Computed values

Within PBE, AlB2-type NbB2 in P6/mmm is found to have a density of states within about 0.2 eV of the Fermi level of 0.345 states/eV per atom and a mean Fermi velocity of 8.128 10⁵ m/s.
Within PBE0, GaAl2NP2 in #156 is found to have a calculated band gap of 1.60 eV.
A15 Mo3Si in Pm-3n was studied in PBE, where its density of states within about 0.2 eV of the Fermi level equals 0.491 states/eV per atom.
Within r2SCAN+rVV10, TiTaCu2 in #187 is found to have a density of states within about 0.2 eV of the Fermi level of 0.963 states/eV per atom.
scheelite hafnium germanate was studied in PBEsol, where its calculated band gap equals 4.22 eV.
Within PBE, WC-type molybdenum phosphide is found to have a density of states within about 0.2 eV of the Fermi level of 0.415 states/eV per atom and a mean Fermi velocity of 5.903 10⁵ m/s.
Ga4P3As in P-4m2 was studied in PET-OMAD-S (machine-learned potential), where its volume equals 20.7 Å³/atom.
Within PBEsol, Al4P3As in P-4m2 is found to have an energy of formation of -0.53 eV/atom.
Y2ScInN4 in #166 was studied in PET-MAD-S 1.6 (machine-learned potential), where its elastic constant C44 equals 89.31 GPa, its Poisson's ratio (Hill average) equals 0.241, its longitudinal speed of sound in a polycrystal equals 7.058 km/s, its transverse speed of sound in a polycrystal equals 4.122 km/s and its elastic Debye temperature equals 574.9 K.
Within PBEsol, TiCu2Ga in #225 is found to have a volume of 13.1 Å³/atom.
Within GW (G0W0@PBE), brucite MgH2O2 in P-3m1 (+1% uniaxial strain along [11-20], other dimensions held) is found to have a calculated smallest direct gap of 7.382 eV.
rutile tin dioxide (starting from orthorhombic Pnnm) was studied in PBEsol, where its shear modulus (Hill average) equals 87.76 GPa, its Young's modulus (Hill average) equals 228.2 GPa, its elastic constant C11 equals 228.7 GPa, its elastic constant C12 equals 161.2 GPa and its elastic constant C13 equals 142.8 GPa. Experimentally, it has a shear modulus of 101.8 GPa (single crystal, average of measured elastic constants), a Young's modulus of 263 GPa (298 K), a C11 of 261.7 GPa (cassiterite (rutile structure), 298 K), a C12 of 177.2 GPa (cassiterite (rutile structure), 298 K) and a C13 of 155.5 GPa (single crystal).